| formula | space group | functional | result | measured |
|---|---|---|---|---|
| Sr2Pr5Pt7 | Pnma | r2SCAN+rVV10 | transport spin polarization (negative if minority spins dominate) 0.0 %; root-mean-square band velocity at E<sub>F</sub> 3.37 10⁵ m/s; resistivity × mean free path (ρλ) 28.6 10⁻¹⁶ Ω m²; minimum ρλ over the transport axes 20.3 10⁻¹⁶ Ω m²; maximum plasma frequency over all directions 3.02 eV | - |
| barium titanium tin oxide BaTi<sub>2</sub>SnO<sub>6</sub> | R3m | r2SCAN+rVV10 | magnetization M 0.00 Bohr magnetons per atom | - |
| rhombohedral β-copper thiocyanate | - | HSE06 | calculated E<sub>g</sub>^dir 3.77 eV | CuSCN (rhombohedral beta-CuSCN, R3m): smallest direct gap 3.84 eV (film, UV-vis absorption) |
| yttrium ruthenium phosphide YRu<sub>2</sub>P<sub>2</sub> | I4/mmm | r2SCAN | atomic volume 15.6 Å³/atom | - |
| PdSnPo | P2<sub>1</sub>3 | PBEsol | atomic volume 24.3 Å³/atom | - |
| zirconium tin selenide ZrSnSe<sub>3</sub> | P2<sub>1</sub>/m | rev-vdW-DF2 | interchain binding energy 314 meV/Å | - |
| sodium tetrafluoroaurate | P4/mbm | r2SCAN, under hydrostatic pressure | bulk modulus B under hydrostatic conditions 37 GPa | - |
| lanthanum bismuth nitride La<sub>3</sub>BiN | Pm-3m | PBEsol with the coupling to phonons | γ 20.72 mJ/(mol K²) | - |
| CaTeO3 | P21/c | r2SCAN+rVV10 | atomic volume 16.4 Å³/atom | volume 16.89 Å³/atom (diffraction) |
| CsRb<sub>2</sub>SiF<sub>7</sub> | P4/mbm | r2SCAN | calculated band gap 6.62 eV | - |
| ordered Cd<sub>0.5</sub>Zn<sub>0.5</sub>PS<sub>3</sub> | C2 | r2SCAN+rVV10 | atomic volume 20.8 Å³/atom | - |
| SrSi(PO<sub>4</sub>)<sub>2</sub> | C2/m | r2SCAN | mass density 3.63 g/cm3; energy above the convex hull of competing phases -4 meV atom⁻¹; energy of cohesion 5.81 eV atom⁻¹ | - |
| ordered In<sub>0.5</sub>Al<sub>0.5</sub>PS<sub>4</sub> | P222 | rev-vdW-DF2 | atomic volume 26.8 Å³/atom | - |
| Ba3Pd2Bi2S | R-3m | r2SCAN | transport spin polarization (negative if minority spins dominate) 0.0 %; smallest unscreened plasma frequency for any polarisation direction 0.07 eV; maximum plasma frequency over all directions 4.19 eV; resistivity × mean free path (ρλ) 27.6 10⁻¹⁶ Ω m²; minimum ρλ over the transport axes 18.4 10⁻¹⁶ Ω m²; root-mean-square band velocity at E<sub>F</sub> 5.32 10⁵ m/s | - |
| BaAu<sub>2</sub>GeS<sub>4</sub> | I222 | r2SCAN+rVV10 | maximum eigenvalue of the hole effective-mass tensor 1.58 mₑ; separation ΔE between the top valence band and the next lower band at the hole band edge 1.30 eV; smallest splitting between the lowest and next conduction bands near the conduction band minimum 1.57 eV; minimum splitting between the top two valence bands near the VBM 1.19 eV; largest effective mass of either carrier type along any direction 1.58 mₑ | - |
| NaZr<sub>2</sub>S<sub>3</sub>Cl<sub>3</sub> | P31m | the Bethe-Salpeter equation (on r2SCAN's bands) | BSE-calculated electron–hole binding energy of the lowest-lying spin-singlet exciton 0.985 eV; E(first bright exciton) − E(S<sub>1</sub>) 90 meV; total oscillator strength f<sub>tot</sub> of the first bright exciton 3.54 per nm³; polarization-maximized oscillator strength of the lowest bright excitonic transition 5.3 per nm³; exciton singlet–triplet splitting 218.6 meV | - |